DFT results

InVSbO₆ [C2/c]
functional: r2SCAN+U shifted to the HSE06 gap
refractive index at 589 nm (at 15° from c): 2.06
refractive index at 589 nm (at 16° from a): 2.27
refractive index at 589 nm (along b): 2.30

orthorhombic SnS [Pnma]
functional: r2SCAN+rVV10
computed least direct gap slope with log volume: 2.61 eV
hydrostatic bulk modulus: 29.2 GPa
measured: bulk modulus = 36.6 GPa (synchrotron powder XRD under pressure)

Gd(CN2)Cl [P21/m]
functional: r2SCAN
electrons per atom (filled shells, Gd 5d): 1.3
band centre from the valence band top (filled shells, Gd 5d): -3.44 eV
electrons per atom (filled shells, Gd 4f): 7.1
band centre from the valence band top (filled shells, Gd 4f): -3.82 eV
electrons per atom (filled shells, C 2p): 1.9
band centre from the valence band top (filled shells, C 2p): -4.75 eV

Sr₂Au₃Sn [Imm2]
functional: r2SCAN
interband ε2 (3 eV): 4.8
interband ε2 (5 eV): 5.5

NbCrB₂ [Amm2]
functional: r2SCAN
interband ε2 (0.5 eV): 46
interband ε2 (0.75 eV): 43
interband ε2 (1 eV): 36
interband ε2 (1.25 eV): 25
interband ε2 (1.5 eV): 19
interband ε2 (2 eV): 21

NaInSnBr₄ [P2₁/m]
functional: r2SCAN+rVV10
energy above hull: 115 meV/atom
cohesive energy: 2.86 eV/atom
density: 4.20 g/cm³
formation energy with spin-orbit coupling: -0.967 eV/atom

Sc₃AuN [Pm3̄m]
functional: r2SCAN
mean Bader basin volume (Sc): 11.1 Å³
mean Bader basin volume (Au): 37.1 Å³
mean Bader basin volume (N): 13.9 Å³

TiTa₅C₆ [C2/m]
functional: r2SCAN
remark: metallic, and in good metals electrons carry most of the heat
bulk over shear modulus: 1.43
longitudinal sound speed: 6.99 km/s
transverse sound speed: 4.21 km/s
mean sound speed: 4.65 km/s
Debye temperature: 624 K
minimum lattice thermal conductivity: 1.7 W/(m K)

Lu₃Ge₄ [Cmcm]
functional: r2SCAN
plasma frequency: 3.37 eV
rms Fermi velocity: 6.04 ×10⁵ m/s
resistivity times mean free path: 27.1 ×10⁻¹⁶ Ω m²
lowest plasma frequency: 2.90 eV
highest plasma frequency: 3.75 eV
resistivity times mean free path along best axis: 22.3 ×10⁻¹⁶ Ω m²

gamma-brass Au₅Cd₈
functional: r2SCAN
mean Bader basin volume (Au): 21.6 Å³
mean Bader basin volume (Cd): 17.7 Å³

Li₂LaNpF₈ [I4̄]
functional: r2SCAN
computed band gap: 2.1 eV

Pd₈In₂Bi [P4/mmm]
functional: r2SCAN
bulk modulus: 144 GPa